Computed values

1. YScIn2O6 in R3: DFT (PBE) volume 13.3 Å3/atom
2. Pt10GaAlP2 in Pmmm, neutral Pt vacancy defect (site 2 of 4), 28-atom cell, from the pure elements: SevenNet-0 (machine-learned potential) formation energy 0.42 eV
3. FeCo3, thin (001)-oriented layer, about 8 Å thick ({111} on the underlying cubic axes), with Cu for the outermost Fe: DFT (PBE) D(E) averaged from about 0.2 eV below to about 0.2 eV above EF 1.101 states/eV per atom, spin polarisation near the Fermi level -69.84 %, maximum spin magnetic moment on a single atom 1.720 μ_B
4. RuCoSi2 in P4/mmm, (110) surface plane, 8.2 Å film: DFT (PBE) E_surf 1.12 J m-2
5. HfZr3Si4Se2S2 in I4mm: DFT (r2SCAN) enthalpy of formation -1.25 eV per atom
6. HfZrN2 in Pm: DFT (PBE) D(E) averaged from about 0.4 eV below to about 0.4 eV above EF 0.307 states/eV per atom
7. AlN (aluminum nitride), (11-20) surface plane, 9.4 Å film: DFT (PBE) (remark: doubtful: it includes the strain energy of another functional's geometry) E_surf 2.46 J m-2
8. BaSrCuO3 in Pmmn, (100) surface plane, 3.7 Å film: DFT (PBE) work function φ 1.32 eV
9. Cr2SbTe in P-6m2: hybrid DFT (HSE06) computed electronic band gap 0.00 eV
10. Y2TaSbO8 in P2: DFT (r2SCAN) computed electronic band gap 3.91 eV
11. ZrSe3 (zirconium triselenide) in P21/m, neutral Zr vacancy defect, 32-atom cell: PBE+D3(BJ) D(E) averaged from about 0.4 eV below to about 0.4 eV above EF 0.327 states/eV per atom
12. trirutile magnesium tantalate, Nb at the Ta position, 1 in 8: DFT (PBEsol) (remark: doubtful) substitutional energy 0.61 eV
13. HfSTe in P63mc, two-dimensional crystal, 3 layers: PBE+D3(BJ) cleaving energy 0.44 J m-2
14. SnSSe in P3m1, Mo substituting for Sn (next to 6 S), 1 in 8: r2SCAN+rVV10 substitutional energy 0.28 eV
15. A15 trivanadium silicide in Pm-3n, Mo at the vanadium position, 1 in 24: DFT (PBEsol) D(E) averaged from about 0.4 eV below to about 0.4 eV above EF 1.214 states/eV per atom
16. Ge4Si in C2/m: HSE06@PBE computed smallest direct gap 1.238 eV [experimental value: Si0.2Ge0.8 (hexagonal (lonsdaleite, 2H) random alloy, P63/mmc): band gap 0.57 eV (nanostructure, 4 K, photoluminescence)]
17. WAl5 in P6322: DFT (LDA) (remark: doubtful: it includes the strain energy of another functional's geometry) enthalpy of formation -0.16 eV per atom
18. Ta2MoCo9 in R-3m, (0001) surface plane, 18.4 Å film: DFT (PBEsol) D(E) averaged from about 0.2 eV below to about 0.2 eV above EF 1.197 states/eV per atom
19. Cd5SSe2Te2 in Cm: Stillinger-Weber (force field) volume 29.4 Å3/atom
20. HfPtSe3Te in Pm, sheet, 1 layer: rev-vdW-DF2 enthalpy of formation -0.64 eV per atom
21. PtGe2 (platinum digermanide) in Pnnm, (001) surface plane, 5.8 Å film: DFT (r2SCAN) E_surf 1.04 J m-2
22. tetradymite-type Sb2SeTe2 in R-3m, two-dimensional crystal, 1 layer: RPBE+D3(BJ) valence band maximum below the vacuum level 4.87 eV
23. wurtzite indium antimonide, (10-10) surface plane, 12.1 Å film: PBEsol+D3(BJ) valence band maximum below the vacuum level 4.52 eV [experimental value: InSb (F-43m): ionisation energy 4.8 eV (sum of gap and electron affinity)]
24. rock-salt CdS in Fm-3m: DFT (PBEsol) polycrystalline longitudinal elastic wave velocity vl 4.746 km s⁻¹, transverse acoustic velocity vT in polycrystalline form 2.533 km s⁻¹, ΘD (elastic) 311.6 K [experimental value: CdS (P63mc): longitudinal speed of sound 4.5 km/s (single crystal, 300 K, piezoelectrically active mode); CdS (wurtzite, P63mc): transverse speed of sound 1.84 km/s, Debye temperature 219 K (0 K)]